Formula & Space group & Case & Method & Remark & Result & measured \\
\hline
La2PtAu & Amm2 & - & optB88-vdW & - & computed band gap 0.00 eV & - \\
Hf2SnGeSi2N8 & Pm & - & DFT (PBEsol) & - & volume 13.6 Å³/atom & - \\
Pb4CdSTe4 (11-20) & R3m & 6.6 Å thick film & DFT-LDA & doubtful: it includes the strain energy of another functional's geometry & surface energy 0.49 J/m2 & - \\
HfTiZr2O8 & P-1 & - & DFT (PBEsol) & - & volume 12.0 Å³/atom & - \\
WMoS2Se2 & Pm & - & PBE0@PBE & - & computed band gap 1.85 eV & WMoS2Se2 (alloy, P63/mmc): optical gap = 1.74 eV (nanostructure, UV-Vis absorbance) \\
wulfenite (PbMoO4) & I41/a & neutral O vacancy, 24-atom cell & r2SCAN meta-GGA & - & computed widest gap near the Fermi level 1.534 eV; computed gap between filled and empty levels 0.497 eV & - \\
K4Sn5Si7P12 & Pm & - & DFT (PBEsol) & - & hole mass (harmonic mean over directions) 3.144 m_e & - \\
half-Heusler NiMnSb & F-43m & - & DFT (PBE) & - & lattice constant a 5.910 Å; density 7.575 g/cm³; mean distance to the nearest neighbour 2.559 Å; shortest distance between two atoms 2.559 Å & a = 5.915 Å (MgAgAs type), density = 7530 kg/m³, or 7.53 g/cm³ (C1_b half-Heusler) \\
BeMgO2 (11-20) & P3m1 & 7.6 Å thick film & DFT (PBE) & - & mean distance to the nearest neighbour 1.681 Å; distance between the film's outermost nuclei 6.322 Å; shortest distance between two atoms 1.543 Å & - \\
Be3Mn & Pm-3m & (111) surface, 11.2 Å film & DFT-LDA & doubtful: it includes the strain energy of another functional's geometry & surface energy 2.79 J/m2 & - \\
TaSn4S10 & P-3m1 & neutral tin vacancy (site 2 of 2), 45-atom supercell & rVV10 & - & mean outward shift of the defect site's first shell of neighbours -0.099 Å; largest shift of a host atom 0.216 Å & - \\
monoclinic Ga2O3 (100) & - & 17.9 Å thick film & DFT (PBEsol) & - & mean distance to the nearest neighbour 1.865 Å; distance between the film's outermost nuclei 16.00 Å; shortest distance between two atoms 1.827 Å & - \\